Calculated properties

DD-r2SCANH gives MgHgSe2 in P21/m a theoretical largest spacing between adjacent energy levels near the Fermi level of 1.506 eV and a theoretical occupied-unoccupied gap of 1.506 eV.
DD-r2SCANH predicts that InAl3P4 in R3m has a theoretical largest spacing between adjacent energy levels near the Fermi level of 2.102 eV and a theoretical occupied-unoccupied gap of 2.102 eV.
HISS predicts that wolframite-type MgWO4 in P2/c has a theoretical largest spacing between adjacent energy levels near the Fermi level of 5.822 eV and a theoretical occupied-unoccupied gap of 5.822 eV. Experiment gives it an optical gap of 4.17 eV (at an unstated temperature, by ultraviolet–visible spectroscopy, on a sample made by solid-state reaction).
DFT (PBEsol) gives ScAlN2 in R3m a theoretical largest spacing between adjacent energy levels near the Fermi level of 2.685 eV and a theoretical occupied-unoccupied gap of 2.685 eV.
TASK gives a Si atom occupying a Ge lattice site in NaGaGeS4 in I-4 (1 out of 4) a theoretical largest spacing between adjacent energy levels near the Fermi level of 4.106 eV and a theoretical occupied-unoccupied gap of 4.106 eV.
r2SCAN+D3(BJ)-ATM gives Ba2HfS4 in P21/m a theoretical largest spacing between adjacent energy levels near the Fermi level of 2.906 eV and a theoretical occupied-unoccupied gap of 2.906 eV.
DFT (PBEsol) gives a Si atom occupying an O lattice site (4-fold site) in tetragonal SrTiO3 (1 out of 24) (remark: doubtful) a theoretical largest spacing between adjacent energy levels near the Fermi level of 1.062 eV. Measurements on SrTiO3 (perovskite, I4/mcm) find a band gap of 3.25 eV (single crystal, 8 K, time-gated photoluminescence).
DFT (r2SCAN) predicts that a neutral interstitial Cu atom in Mg2STe in R3m (64-atom simulation cell) has a theoretical largest spacing between adjacent energy levels near the Fermi level of 2.023 eV and a theoretical occupied-unoccupied gap of 0.000 eV.
hybrid DFT (HSE06) predicts that stannite-type Cu2CdSnS4 (remark: doubtful) has a theoretical largest spacing between adjacent energy levels near the Fermi level of 1.110 eV. Experiment gives Cu2CdSnS4 (I-42m) a band gap of 1.38 eV (tetragonal).
HISS predicts that an Al atom occupying an Ir lattice site in Cs2IrF2Br4 in C2/m (1 out of 4) (remark: doubtful) has a theoretical largest spacing between adjacent energy levels near the Fermi level of 1.619 eV.
GW (G₀W₀@r2SCAN) gives PtSi3As2 in P1 a theoretical largest spacing between adjacent energy levels near the Fermi level of 0.927 eV and a theoretical occupied-unoccupied gap of 0.927 eV.
r2SCAN+rVV10 gives Rb2LaBiS4 in P2/m a theoretical largest spacing between adjacent energy levels near the Fermi level of 2.293 eV and a theoretical occupied-unoccupied gap of 2.293 eV.
vdW-DF3-opt1 predicts that wolframite InTaO4 in P2/c has a theoretical largest spacing between adjacent energy levels near the Fermi level of 3.619 eV and a theoretical occupied-unoccupied gap of 3.619 eV.
hybrid DFT (HSE06) predicts that a Te atom occupying a Se lattice site (site 2 of 3) in Pb7S4Se3 in P1 (1 out of 6) has a theoretical largest spacing between adjacent energy levels near the Fermi level of 0.576 eV and a theoretical occupied-unoccupied gap of 0.576 eV.
B1WC gives a Ga atom occupying a Zr lattice site in t-ZrO2 (1 out of 8) a theoretical largest spacing between adjacent energy levels near the Fermi level of 4.901 eV, a theoretical occupied-unoccupied gap of 0.000 eV, a net μ_spin per cell of 1 μB and a largest atomic spin magnetic moment of 0.122 μB. Experiment gives undoped ZrO2 (tetragonal, P42/nmc) a band gap of 5.8 eV.
PBEsol+D3(BJ) gives Mg3Cd3S2Se4 in P3m1 a theoretical largest spacing between adjacent energy levels near the Fermi level of 1.032 eV and a theoretical occupied-unoccupied gap of 1.032 eV.